Crystal & Symmetry & System & Theory & Atomic volume [Å^3/atom] & measured \\
\hline
In$_2$SeS & P$\bar{6}$m2 & +1% equibiaxial strain in (0001) & r2SCAN+D3(BJ) & 28.4 & - \\
PdBaF$_4$ & I4/mcm & -0.75% equibiaxial strain in (110) & PBE & 18.0 & - \\
anatase TiO$_2$ & I4$_1$/amd & +3% equibiaxial strain in (100) & GFN1-xTB (tight binding) & 10.5 & unstrained TiO2 (I41/amd): volume = 11.35 Å³/atom (298 K, diffraction) \\
AlBSb$_2$ & P3m1 & - & PBEsol & 23.3 & - \\
Mg2Cd2S3Se & Cmmm & - & PBEsol+D3(BJ) & 18.8 & - \\
Al$_2$LuLaO$_6$ & R32 & - & MACE-MPA-0 (machine-learned potential) & 10.6 & - \\
VScPb$_2$O$_6$ & P4/mmm & - & PET-OMat-S (machine-learned potential) & 13.0 & - \\
Al$_3$YLu$_2$O$_9$ & Cmmm & - & PBE & 10.0 & - \\
Ti$_2$Y$_2$O$_3$S$_3$ & P$\bar{4}$m2 & at a pressure of 2.5 GPa & PBEsol & 16.2 & - \\
ZrSiO$_4$ & Pmma & - & rigid-ion Morse (force field) & 24.1 & ZrSiO4 (I41/amd): volume = 10.97 Å³/atom (diffraction) \\
Cu$_3$PS$_2$Se$_2$ & C2 & - & r2SCAN & 18.7 & - \\
GeSi$_4$ & Imma & - & PET-MAD-S 1.6 (machine-learned potential) & 20.6 & - \\
Sn$_2$Hf$_4$SiGeO$_{16}$ & P$\bar{4}$m2 & -0.8% uniaxial deformation along [110] & SevenNet-l3i5 (machine-learned potential) & 12.4 & - \\
PtRu$_9$ & P$\bar{6}$m2 & -0.5% equibiaxial strain in (10$\bar{1}$0) & PBEsol & 13.4 & - \\
wurtzite GaP & P6$_3$mc & - & PET-OMat-S (machine-learned potential) & 20.9 & GaP (F-43m): volume = 20.24 Å³/atom (diffraction) \\
PbZnF4 & Cmc21 & - & r2SCAN+rVV10 & 13.6 & - \\
TiZrPb$_2$O$_6$ & P4mm & - & rSCAN & 13.7 & - \\
Al$_4$Co$_2$MoTi & Pmm2 & - & MACE-MPA-0 (machine-learned potential) & 14.1 & - \\
RbSbF$_6$ & R$\bar{3}$ & -2.4% equibiaxial strain in (10$\bar{1}$0) & PBEsol & 15.9 & - \\
Na2CdSnSe4 & C2/m & -0.75% biaxial strain in the (010) plane & LDA & 22.8 & - \\
ZnSbAsO & P4/nmm & at a pressure of 12 GPa & SevenNet-0 (machine-learned potential) & 15.8 & - \\
NbSnHf$_2$O$_8$ & Amm2 & - & PET-OMat-S (machine-learned potential) & 11.6 & - \\
AlInN$_2$ & Pna2$_1$ & - & PET-OMAD-S+D3(BJ) (machine-learned potential) & 12.5 & - \\
Ru3Cu4Al3 & Pm & at 10 GPa & LDA & 11.9 & - \\